At the r2SCAN level, Hf substituting for Sc (site 3 of 3) in Sc5GaN6 (space group P-3m1) (1 in 20) (remark: doubtful) shows a ΔE_sub of -0.31 eV.
At the PBE level, a (0001)-cut slab of cobalt (Co) (about 14 Å thick, with Ir for the outermost Co) shows an E_vac − E_F of 5.41 eV.
At the PBE level, monoclinic InGa2Al3P6 (space group Cm) shows a calculated widest band gap in the vicinity of the Fermi level of 1.522 eV and a calculated energy separation between the highest filled and lowest empty states of 1.522 eV.
At the HSE06@PBE level, the (100) surface of B3Al2As5 (space group C2) (4.1 Å film) shows a calculated lowest direct bandgap of 0.998 eV.
At the rev-vdW-DF2 level, a 2D slab of alpha-germanium monosulfide (2 layers) shows an EA of 3.71 eV. Experimentally, GeS (Pnma) has an electron affinity of 4.11 eV (photoemission ionisation energy minus band gap).
At the PBE level, orthorhombic platinum silicide(010) surface (7.3 Å film) shows a mean nearest-neighbour distance of 2.390 angstrom, a separation of the film's two opposite outermost atomic planes of 5.395 angstrom and a shortest interatomic contact of 2.362 angstrom.
According to PBEsol, tetragonal CrCo(110) surface (space group P4/mmm) (8.6 Å film) (remark: doubtful) has a density of states within about 0.2 eV of the Fermi energy of 1.306 states/eV per atom.
At the HSEsol level, trigonal ScCuS2(11-20) surface (space group P3m1) (5.6 Å film) shows an ionisation energy of 5.63 eV.
According to PBE, monoclinic Sc2TaNbO8 (space group C2) has a volume of 11.3 Å³ per atom.
At the PBE+D3(BJ) level, trigonal sulfur (S) (space group P3_121) (remark: doubtful) shows an a of 4.328 angstrom.
At the PBE+D3(BJ) level, a 2D slab of monoclinic HfSnSe2Te2 (space group Pm) (2 layers) shows a mean nearest-neighbour distance of 2.744 angstrom, an out-of-plane distance between the outermost atoms of 9.921 angstrom and an average interlayer spacing of 6.510 angstrom.
At the r2SCAN level, orthorhombic SiSn(001) surface (space group Pmma) (18.3 Å film, hydrogen-capped) shows a nucleus-to-nucleus film thickness excluding hydrogen atoms of 16.32 angstrom and a smallest separation between two non-hydrogen atoms of 2.442 angstrom.
According to r2SCAN, Cu at the Zn position (Cu_Zn) (site 3 of 5) in monoclinic CdZn5Se5Te (space group Cm) (20% Cu) has a calculated widest band gap in the vicinity of the Fermi level of 1.332 eV and a calculated energy separation between the highest filled and lowest empty states of 0.000 eV.
At the r2SCAN level, a neutral Si-site vacancy (V_Si) in orthorhombic titanium monosilicide (TiSi) (space group Cmmm) (32-atom cell) shows a density of states within about 0.4 eV of the Fermi energy of 0.619 states/eV per atom.
According to r2SCAN, rhombohedral sodium tantalate (NaTaO3) (space group R3c) (remark: doubtful: it includes the strain energy of another functional's geometry) has a formation energy per atom of -2.93 eV per atom. In experiments on NaTaO3 (orthorhombic perovskite, Pnma), the formation enthalpy is -1378 kJ/mol (powder, 298 K, oxide melt solution calorimetry with thermochemical cycle).
At the LDA level, neutral interstitial Te (Te_i) in rhombohedral Pb2SeTe (space group R-3m) (28-atom cell, from the pure elements) (remark: doubtful) shows an E_f of 2.25 eV.